DFT results

Task: estimate the PBE0+SOC result for RbMgTlF4 (space group I4mm) (+2.4% biaxial strain in the (001) plane, other dimensions held).
Answer: calculated energy band gap 6.0 eV

Task: estimate the HSE06@PBE result for TiSi2-type Al<sub>2</sub>Ru.
Answer: calculated energy band gap 0.5 eV
Experiment gives it a band gap of 0.3 eV (polycrystal, 95% dense, Arrhenius fit of resistivity above 500 K).

Q: What does r2SCAN+D3(BJ) give for D022 Pt<sub>3</sub>V (+0.75% strain applied along the [110] axis)?
A: The calculated energy band gap is 0.0 eV.

Task: estimate the HISS result for CdPt<sub>3</sub> (space group Pm-3m).
Answer: calculated energy band gap 0.0 eV

Task: estimate the DD-RSH-CAM result for Sr<sub>2</sub>Sb<sub>2</sub>O<sub>2</sub>S<sub>3</sub> (space group C2/m) (+2.4% (001) biaxial strain).
Answer: calculated energy band gap 1.7 eV
Measurements on unstrained Sr2Sb2O2S3 (P21/c) find a band gap of 2.44 eV (powder, diffuse reflectance).

Task: estimate the HSE result for Mn<sub>2</sub>YSi<sub>2</sub> (space group Fmmm).
Answer: calculated energy band gap 0.0 eV

Task: estimate the evGW0@PBEsol result for Ag<sub>2</sub>SrS<sub>2</sub> (space group P-3m1).
Answer: calculated energy band gap 1.7 eV

Task: estimate the HSE result for Al<sub>2</sub>Cs<sub>2</sub>As<sub>2</sub>S (space group C2/m) (under 6 GPa).
Answer: calculated energy band gap 2.2 eV

Q: What does rVV10 give for VMoSSe₃ (space group #156) (lattice parameters set to NbMoSSe₃ values)?
A: The calculated energy band gap is 0.0 eV.

Task: estimate the TASK result for In<sub>2</sub>AgAsS<sub>2</sub> (space group I-4m2).
Answer: calculated energy band gap 0.9 eV

Task: estimate the HSE result for InScN<sub>2</sub> (space group P3m1) (under 4 GPa).
Answer: calculated energy band gap 2.6 eV

Q: What does r2SCAN+D3(BJ) give for Sn<sub>2</sub>Pd<sub>3</sub>Ag<sub>2</sub> (space group R3m) (using the Mg<sub>2</sub>Pd<sub>3</sub>Sn<sub>2</sub> cell parameters)?
A: The calculated energy band gap is 0.0 eV.

Q: What does HSE give for kesterite SnZnCu<sub>2</sub>Se<sub>4</sub> (space group I-4) (-3% strain applied along the [001] axis)?
A: The calculated energy band gap is 0.7 eV.
Experiment gives unstrained SnZnCu2Se4 (I-4) a band gap of 1.0 eV (direct).

Task: estimate the MS-B86bl result for YSc2InP (space group P4/mmm).
Answer: calculated energy band gap 0.0 eV

Task: estimate the TPSS result for NaAsTe2 (space group R3m).
Answer: calculated energy band gap 0.7 eV

Task: estimate the HSE result for V3ZnC2 (space group P63/mmc).
Answer: calculated energy band gap 0.0 eV

Task: estimate the HSE12s result for MgCdGe2P4 (space group I-4).
Answer: calculated energy band gap 2.1 eV

Task: estimate the LDA result for CuCo<sub>4</sub>Zr (space group F-43m).
Answer: calculated energy band gap 0.0 eV

Q: What does r2SCAN+SOC give for AlCu<sub>2</sub>Zr (space group P6<sub>3</sub>/mmc)?
A: The calculated energy band gap is 0.0 eV.

Task: estimate the AK13 result for Al<sub>4</sub>ScN<sub>5</sub> (space group I-4m2).
Answer: calculated energy band gap 3.7 eV
In the lab, Sc0.20Al0.80N (wurtzite, P63mc) shows a band gap of 5.4 eV (film, optical absorption).

Q: What does HSE give for Nb<sub>3</sub>Ti<sub>5</sub> (space group P4/mmm)?
A: The calculated energy band gap is 0.0 eV.

Task: estimate the HSE result for GaAl2PSb2 (space group P3m1) (+2.4% biaxial strain in the (0001) plane).
Answer: calculated energy band gap 0.2 eV

Q: What does HSE give for AgLiB<sub>2</sub>Se<sub>4</sub> (space group I-4)?
A: The calculated energy band gap is 2.8 eV.

Q: What does PBEsol+SOC give for Co<sub>3</sub>Sr<sub>2</sub>Ge (space group R-3m)?
A: The calculated energy band gap is 0.0 eV.